| Crystal | Space group | Case | Theory | Remark | Result | experiment |
|---|---|---|---|---|---|---|
| Cu2CoSnS4 | I-42m | on the r2SCAN structure | TASK | - | theoretical Eg^dir 0.77 eV | - |
| C40 VSi2 | P6422 | - | BEEF-vdW | - | net magnetic moment μ 0.00 μB per atom | - |
| A-type praseodymium(III) oxide | P-3m1, no. 164 | - | r²SCAN+rVV10 | - | heat of formation -3.61 eV/atom | formation enthalpy = -1810 kJ/mol (powder, 298.15 K, assessed solution calorimetry) |
| orthorhombic indium vanadate | - | - | PET-OMat, Reuss's bound at 300 K, on a structure that the potential relaxed and DFT didn't | - | incompressibility 70 GPa | bulk modulus = 69 GPa (powder, synchrotron X-ray diffraction in a diamond-anvil cell) |
| orthorhombic La3LuSe6 | Pnnm, no. 58 | at the r2SCAN+rVV10 geometry | HISS | - | theoretical band gap Eg 1.28 eV | band gap = 1.26 eV (powder, diffuse reflectance) |
| B2 YAu | - | r2SCAN-optimized structure | RPA | - | heat of formation -0.86 eV/atom | - |
| monoclinic W10O29 | P2/m, no. 10 | - | optB86b-vdW | - | length of lattice vector a 12.110 Å; lattice constant b 3.796 Å; unit-cell edge length c 23.759 Å; crystallographic angle β 94.44 degrees | a = 12.08, b = 3.782, c = 23.62 Å (polycrystal, powder X-ray diffraction, on the paper's own axes) |
| zinc-blende CuCl | F-43m | - | DFT-PBEsol | - | incompressibility 63 GPa | bulk modulus = 39.33 GPa (zincblende, single crystal, adiabatic, ultrasonic pulse) |
| tetragonal BaO2 | I4/mmm | - | B3LYP | - | heat of formation -2.04 eV/atom | formation enthalpy = -636.4 kJ/mol, or -2.199 eV/atom (298 K) |
| B2 TiOs | Pm-3m | - | r²SCAN+D3 | - | heat of formation -0.82 eV/atom | - |
| Tl2BiP2S7 | C2/c | - | revPBE | it relaxed far from the starting structure | length of lattice vector a 24.291 Å; lattice constant b 6.993 Å; unit-cell edge length c 20.379 Å; crystallographic angle β 118.76 degrees | - |
| monoclinic tantalum trichloride | C2/m, no. 12 | - | MS2 | - | heat of formation -1.23 eV/atom | TaCl3 (phase not stated): formation enthalpy = -581.6 kJ/mol (298 K) |
| orthorhombic Sr2Bi2O5 | Pnma, no. 62 | - | MS2 | - | V/N 18.8 Å^3/atom | - |
| hcp dysprosium | P63/mmc, no. 194 | - | DFT-r2SCAN | - | incompressibility 42 GPa | bulk modulus = 38.4 GPa |
| cubic boron antimonide | F-43m, no. 216 | - | r²SCAN+D4 | - | V/N 17.9 Å^3/atom | - |
| orthorhombic Rb2AgVS4 | Fddd, no. 70 | at the r2SCAN+rVV10 geometry | r²SCANh | - | theoretical Eg^dir 2.35 eV | - |
| Fe2SiO4 | Pnma | - | r²SCAN+rVV10 | - | elastic constant C33 272 GPa; elastic constant C44 44.1 GPa; elastic constant C66 32.9 GPa | - |
| tetragonal bismuth copper oxyselenide | P4/nmm, no. 129 | - | revTPSS | - | orientation-averaged shear modulus G 36.3 GPa; orientation-averaged Young's modulus 95.8 GPa; polycrystalline Poisson's ratio ν 0.318; elastic constant C11 154 GPa; elastic constant C12 72.6 GPa; elastic constant C13 66.7 GPa | Young's modulus = 78.8 GPa (powder, 300 K), Poisson's ratio = 0.25 |
| orthorhombic silicon diselenide | Ibam, no. 72 | - | r²SCAN+rVV10 | - | cohesive energy per atom 3.90 eV/atom | SiSe2 (phase not stated): cohesive energy = 3.61 eV per atom (heats of formation) |
| Eu2W3O12 | C2/c | - | PBE0 | - | theoretical band gap Eg 4.09 eV | - |
| rock-salt lithium iodide | - | - | DFT-r2SCAN | - | V/N 27.3 Å^3/atom | volume = 27.00 Å³/atom (diffraction) |
| α-copper indium diselenide | - | - | BLYP | - | length of lattice vector a 6.000 Å; unit-cell edge length c 12.070 Å | a = 5.782, c = 11.62 Å (tetragonal) |
| cubic magnesium silicide | - | - | PBE+D3 | - | total (electronic + ionic) dielectric constant 21.7 | static permittivity = 18.8 |
| orthorhombic PtSi | Pnma | - | PBE0 | - | V/N 14.9 Å^3/atom | volume = 14.95 Å³/atom (diffraction) |